{"formula": "LiHgCd3InTe2Se4", "sg": "P-421m", "xc": "r2SCAN", "calculated lowest direct bandgap [eV]": 1.05}
{"formula": "Ca2RuO4 (dicalcium ruthenate)", "sg": "Pbca", "xc": "HSE06", "calculated lowest direct bandgap [eV]": 2.08, "calculated SOC-corrected band gap [eV]": 1.98}
{"formula": "Li3I2Br", "sg": "Cmc21", "xc": "HSEsol", "calculated lowest direct bandgap [eV]": 5.37, "calculated density [g/cc]": 3.37, "ΔE vs. competing phases [meV/atom]": 5}
{"formula": "WKTe2", "sg": "P-1", "xc": "HSE06", "calculated lowest direct bandgap [eV]": 0.98, "calculated SOC-corrected band gap [eV]": 0.82}
{"formula": "Si2O4Se", "sg": "R-3m", "xc": "HSE06", "calculated lowest direct bandgap [eV]": 3.55, "calculated SOC-corrected band gap [eV]": 3.39}
{"formula": "K2TiS3", "sg": "C2/c", "xc": "HSE06", "calculated lowest direct bandgap [eV]": 2.13}
{"formula": "ZnK2S2", "sg": "Ibam", "measured": "optical gap 3.9 eV (powder, diffuse reflectance)", "xc": "HSE06", "calculated lowest direct bandgap [eV]": 3.82}
{"formula": "ordered Ge0.75Si0.25", "sg": "P3m1", "xc": "HSE06", "calculated lowest direct bandgap [eV]": 0.69, "calculated SOC-corrected band gap [eV]": 0.60}
{"formula": "GaSb2SeS3Cl", "sg": "P21/m", "xc": "r2SCAN+rVV10", "calculated lowest direct bandgap [eV]": 1.85}
{"formula": "IrSnPdSbS2", "sg": "Pca21", "xc": "HSE06", "calculated lowest direct bandgap [eV]": 0.87, "calculated SOC-corrected band gap [eV]": 0.90}
{"formula": "Y2AuAlO5", "sg": "P31m", "xc": "HSE06", "calculated lowest direct bandgap [eV]": 3.79}
{"formula": "GeSiTe", "sg": "Cmcm", "xc": "HSE06", "calculated lowest direct bandgap [eV]": 0.17, "calculated SOC-corrected band gap [eV]": 0.16}
{"formula": "ordered CaTe0.25S0.75", "sg": "P21/m", "xc": "HSE06", "calculated lowest direct bandgap [eV]": 2.22, "calculated SOC-corrected band gap [eV]": 2.12}
{"formula": "Ca2Fe2O5 (dicalcium ferrite)", "sg": "Pbam", "xc": "r2SCAN+U", "calculated lowest direct bandgap [eV]": 2.73}
{"formula": "Cr2GeO5", "sg": "C2/c", "xc": "HSE06", "calculated lowest direct bandgap [eV]": 4.32, "calculated SOC-corrected band gap [eV]": 4.29}
{"formula": "Y2RbAsTe2", "sg": "P-3m1", "xc": "HSE06", "calculated lowest direct bandgap [eV]": 1.80, "calculated SOC-corrected band gap [eV]": 0.37}
{"formula": "MgLa2SiO6", "sg": "R-3", "xc": "HSE06", "calculated lowest direct bandgap [eV]": 5.63}
{"formula": "BiCsO2", "sg": "Pbcm", "xc": "HSE06", "calculated lowest direct bandgap [eV]": 3.90}
{"formula": "NbNa2SbO6", "sg": "R-3", "xc": "HSE06", "calculated lowest direct bandgap [eV]": 4.52, "calculated SOC-corrected band gap [eV]": 4.36}
{"formula": "ordered Mg0.2Zn0.8O", "sg": "I-4", "measured": "Mg0.2Zn0.8O (alloy, Fm-3m): smallest direct gap 4.73 eV (film, abstract says band gap)", "xc": "HSE06", "calculated lowest direct bandgap [eV]": 2.93}
{"formula": "ordered Ga0.5Al0.5N", "sg": "P-4m2", "xc": "HSE06", "calculated lowest direct bandgap [eV]": 3.65, "calculated SOC-corrected band gap [eV]": 3.65, "calculated density [g/cc]": 4.76, "ΔE vs. competing phases [meV/atom]": 22}
{"formula": "SrCaBN2Cl", "sg": "Pnma", "xc": "HSE06", "calculated lowest direct bandgap [eV]": 4.41}
{"formula": "scheelite-type dysprosium orthoniobate", "measured": "DyNbO4 (monoclinic fergusonite, C2/c): band gap 4.9 eV (powder, 300 K, diffuse reflectance)", "xc": "HSE06", "remark": "4f levels left out", "calculated lowest direct bandgap [eV]": 5.62, "calculated SOC-corrected band gap [eV]": 5.45}
{"formula": "SrSb(HTeO6)(OH)F", "sg": "P21/c", "xc": "HSE06", "calculated lowest direct bandgap [eV]": 4.35}